Calculations on YTaO4 [P21] with HSE06@PBE yield a theoretical direct band gap of 5.247 eV. When YTaO4 (C2/c) is measured, the optical gap is 5.0 eV (single crystal, absorption edge from Tauc plots of polarized transmittance).
With r²SCAN, we obtain for triclinic Cu2CdSnSeS3 [P1] a formation energy of -0.51 eV/atom.
With GGA-PBEsol, we obtain for tetragonal Ti5Se4 [I4/m] (pressure: 7.5 GPa) an electronic DOS in a window of about ±0.2 eV centered on the Fermi energy of 0.647 states/eV per atom.
Calculations on Cr2FeGaN [P4/mmm] (+2.4% biaxial strain in the (001) plane, other dimensions held) with r²SCAN yield a total magnetic moment per atom of 1.69 μB/atom.
Calculations on rhombohedral PbMgSSe [R-3m] with PET-MAD-S 1.6 (machine-learned potential) yield a modulus of rigidity (Hill average) of 34.09 GPa, a Young's modulus E in the Hill approximation of 86.03 GPa, an elastic stiffness coefficient c11 of 95.62 GPa, an elastic stiffness coefficient c12 of 36.40 GPa, an elastic stiffness coefficient c13 of 42.00 GPa and an elastic stiffness coefficient c33 of 112.9 GPa.
With GGA-PBEsol, we obtain for tetragonal Mn2PtIn3 [P4/mmm] a theoretical band gap of 0.00 eV.
Calculations on cubic ScIn3N4 [Pm-3m] with GGA-PBEsol yield a volume per atom of 12.2 Å3/atom.
With GGA-PBEsol, we obtain for orthorhombic Ca2MnSe3 [Cmcm] (NSP calculation) an energy relative to the FM-initialized state of 1231 meV per Mn atom.